forsterite (Mg₂SiO₄), [100] axis strained uniaxially by +0.75%
functional: PBE
volume per atom: 11 Å³ per atom
observed: unstrained Mg2SiO4 (Pnma): volume = 10.31 Å³/atom (77 K, diffraction)

Fe₂Ni [I4/mmm]
functional: PBEsol
magnetization M: 1.8 μB per atom

Zr₂VWSe₈, nanosheet, under an in-plane biaxial strain of +3.6%
functional: PBEsol
remark: not the ground state
electron work function: 5.2 eV

Sc₄In₃N₇ [R3m]
functional: PBE
orientationally averaged effective hole mass (harmonic average): 0.430 m0
energy relative to the R3̄m ordering with 14% unlike pairs: 8.301 meV atom⁻¹

Al₄TeSe₂S [P3m1], lattice fixed to that of Ga₄TeSe₂S
functional: MACE-MPA-0+D3(BJ) (machine-learned potential)
Voigt–Reuss–Hill shear modulus: 13.60 GPa
Young's modulus (Voigt–Reuss–Hill average): 34.79 GPa
C11: 60.10 GPa
C12: 20.61 GPa
C13: 15.96 GPa
C33: 28.59 GPa

ReFe3N [Pm-3m]
functional: MACE-MPA-0 (machine-learned potential)
lowest optical phonon frequency at Γ (imaginary shown as negative): 17.19 cm-1

VTi₂MoSi₈ [P4/mmm]
functional: PET-OMat-S (machine-learned potential)
bulk modulus B: 154 GPa

MgMn2Se4 [Fd-3m]
functional: r2SCAN+rVV10
largest local spin magnetic moment μ_spin: 3.791 μB

InAu₇O₄ [C2/m]
functional: GW (G0W0 from PBE)
calculated Eg: 0.8 eV

TiO₂ [Pnma]
functional: PET-OMat-S (machine-learned potential)
volume per atom: 17 Å³ per atom
observed: TiO2 (P42/mnm): volume = 10.39 Å³/atom (300 K, diffraction)

MnPtSe2 [P-3m1]
functional: PBEsol
near-Fermi-level density of states (DOS, window half-width ≈ 0.4 eV): 0.627 states/eV per atom
largest local spin magnetic moment μ_spin: 4.148 μB

GeSi5N8 [Pm], +2% uniaxial strain along [100], other dimensions held
functional: GFN1-xTB (tight binding)
effective mass of electrons: 0.95 m0

KCd13 [Fm-3c]
functional: PBEsol
near-Fermi-level density of states (DOS, window half-width ≈ 0.4 eV): 0.240 states/eV per atom

CdHg2S3 [Cm], -1% biaxial strain in the (100) plane
functional: PET-MAD-S 1.6+D3(BJ) (machine-learned potential)
E_strain: 1.328 meV atom⁻¹
average in-plane stress (tensile positive): -0.792 GPa

Zn₃S₂Se [Cc]
functional: Stillinger-Weber (force field)
volume per atom: 21 Å³ per atom

SnSiO₄ [C222₁], +2% (001) biaxial strain, out-of-plane dimension fixed
functional: PBEsol
calculated Eg: 3.0 eV

gamma-VH₂
functional: r²SCAN
near-Fermi-level density of states (DOS, window half-width ≈ 0.2 eV): 0.460 states/eV per atom
mean Fermi speed: 3.569 10⁵ m/s

KH₂PO₃Te [Cm]
functional: r²SCAN
remark: doubtful
orientationally averaged effective hole mass (harmonic average): 1.659 m0

ErYInCd [F4̄3m], lattice fixed to that of ErYHgCd
functional: PBEsol
magnetization M: 0.6 μB per atom

fcc Ag
functional: SCC-DFTB (tight binding)
bulk modulus B: 105 GPa
observed: bulk modulus = 105 GPa

Cu2CdSnO4 [C2/m], +1.5% biaxial strain in the (001) plane, other dimensions held
functional: PBE+U+D3(BJ)
E_strain: 5.913 meV atom⁻¹
average in-plane stress (tensile positive): 4.170 GPa

Ag₃Cu₂Cl₅ [C2/m], -3% (010) biaxial strain, out-of-plane dimension fixed
functional: PBEsol
remark: doubtful
average in-plane stress (tensile positive): -1.862 GPa

Fe3Si [Pm-3m]
functional: vdW-DF-C09
volume per atom: 11 Å³ per atom
observed: Fe3Si (Fm-3m): volume = 11.24 Å³/atom (diffraction)

Mn₃VTaO₉ [P2₁]
functional: r²SCAN
magnetization M: 0.9 μB per atom

Ta3NbC4 [Pmmm]
functional: PBEsol
remark: doubtful: it includes the strain energy of another functional's geometry
enthalpy of formation: -0.7 eV atom⁻¹

YScIn2N4 [Fmmm], +3% uniaxial strain along [010], other dimensions held
functional: PBE
effective mass of electrons: 0.17 m0

PtNi3GeSi3 [Pm]
functional: PBEsol
enthalpy of formation: -0.6 eV atom⁻¹

RuW₇ [Im3̄m]
functional: PBE
near-Fermi-level density of states (DOS, window half-width ≈ 0.2 eV): 0.723 states/eV per atom

Cd6S5Se [P3m1]
functional: PBE
C13: 37.42 GPa
C33: 85.60 GPa
C44: 14.33 GPa
ν_VRH: 0.358
longitudinal wave velocity of the polycrystalline aggregate: 4.024 km s⁻¹
polycrystalline transverse sound velocity: 1.891 km s⁻¹

GeSiN₂O [P2₁]
functional: PBE
minimum first-shell distance around Si: 1.640 Å
longest center-to-vertex distance in the Si coordination polyhedron: 1.747 Å

Ge₂N₂O [Imm2]
functional: PBE
volume per atom: 14 Å³ per atom
observed: Ge2N2O (Cmc21): volume = 13.68 Å³/atom (diffraction)

HfTiC2 [R-3m]
functional: MS2
calculated Eg: 0.0 eV